Nb4N5 (I4/m): calculated and measured properties

Lattice constant c. Calculations give 4.261 Å with PBEsol, 4.278 Å with r²SCAN and 4.29 Å with PBE. Measurements give 4.27 Å (powder).

Lattice constant a. Calculations give 6.886 Å with PBE, 6.883 Å with r²SCAN and 6.821 Å with PBEsol. Experiment gives 6.873 Å (diffraction) and 6.853 Å (powder).

Volume. Calculations give 11.32 Å³/atom with PBE, 10.87 Å³/atom with HSEsol, 11.54 Å³/atom with PET-OMat-S (machine-learned potential), 11.02 Å³/atom with PBEsol, 11.04 Å³/atom with HSE06, 11.05 Å³/atom with PET-OMAD-S (machine-learned potential), 11.19 Å³/atom with r2SCAN+rVV10, 11.22 Å³/atom with PET-MAD-S 1.6 (machine-learned potential), 11.25 Å³/atom with r²SCAN and 11.45 Å³/atom with MACE-MPA-0 (machine-learned potential). In the lab it is 11.28 Å³/atom (diffraction).